lead metavanadate (space group C2/m) / r²SCAN and r²SCAN+rVV10 / electronic permittivity 5.20 / ionic permittivity 16.0 / refractive index 2.28 / birefringence 0.138 / reflectance below the gap 0.152 / electronic polarisability 17.2 Å³ per formula unit
AsTeSe2 (space group P1) / r²SCAN and r²SCAN+rVV10 / electronic permittivity 8.11 / ionic permittivity 1.18 / refractive index 2.85 / birefringence 0.567 / reflectance below the gap 0.231 / electronic polarisability 21.4 Å³ per formula unit
21R-silicon carbide (space group R3m) / HSE / electronic permittivity 6.45 / refractive index 2.54 / birefringence 0.028 / reflectance below the gap 0.189 / electronic polarisability 3.18 Å³ per formula unit [experiment: SiC (21-layer polytype, R3m): size of the birefringence 0.0382 (doped, at 584 nm, interference fringes in a prism); SiC (3C, F-43m): electronic permittivity 6.52 (300 K); SiC (6H, P63mc): refractive index 2.6 (visible range)]
Nb₂Pt₃S₈ (space group Pbam) / r²SCAN / electronic permittivity 11.5 / ionic permittivity 2.19 / refractive index 3.39 / birefringence 0.516 / reflectance below the gap 0.296 / electronic polarisability 49.8 Å³ per formula unit
nickel orthosilicate (space group Fd-3m) / PBEsol+U / electronic permittivity 4.22 / ionic permittivity 4.53 / refractive index 2.05 / birefringence 0.000 / reflectance below the gap 0.119 / electronic polarisability 8.09 Å³ per formula unit [experiment: Ni2SiO4 (orthorhombic, Pnma): refractive index 1.976 (at 589 nm, least principal value)]
Ba₃Ti₂VO₈ (space group P-3m1) / HSE / electronic permittivity 4.04 / refractive index 2.01 / birefringence 0.066 / reflectance below the gap 0.113 / electronic polarisability 26.2 Å³ per formula unit
perovskite sodium magnesium fluoride (space group Pnma) / r²SCAN / electronic permittivity 1.90 / ionic permittivity 4.89 / refractive index 1.38 / birefringence 0.001 / reflectance below the gap 0.025 / electronic polarisability 3.07 Å³ per formula unit [experiment: refractive index 1.364 (neighborite, at 589 nm, mean index), size of the birefringence 0.003 (neighborite, at 589 nm)]
CdZnTeSe (space group Cc) / r²SCAN and r²SCAN+rVV10 / electronic permittivity 7.17 / ionic permittivity 3.14 / refractive index 2.68 / birefringence 0.034 / reflectance below the gap 0.208 / electronic polarisability 18.0 Å³ per formula unit